DFT-r2SCAN run on ScAlO3 in P63/mmc, #194 finished: V/N = 10.3 A^3/atom [experiment: ScAlO3 (Pnma): volume = 9.30 Å³/atom (293 K, diffraction)]
r2SCAN+rVV10 run on BiSn2Se2I3 in C2/m, #12 finished: V/N = 34.3 A^3/atom
r2SCAN+U run on rhombohedral FeF3 in R-3c finished: V/N = 12.8 A^3/atom [experiment: volume = 12.98 Å³/atom (diffraction)]
r2SCAN+rVV10 run on LuAgBr4 in P2/c finished: V/N = 29.3 A^3/atom
r2SCAN+rVV10 run on Pd2SeS3 in P1, #1 finished: V/N = 19.8 A^3/atom
DFT-r2SCAN run on LuFeNi4 in F-43m, #216 finished: V/N = 12.9 A^3/atom
DFT-r2SCAN run on CsPH2 in P21 finished: V/N = 22.5 A^3/atom
DFT-r2SCAN run on Cs5VP2Br2 in P42/mmc, #131 finished: V/N = 39.0 A^3/atom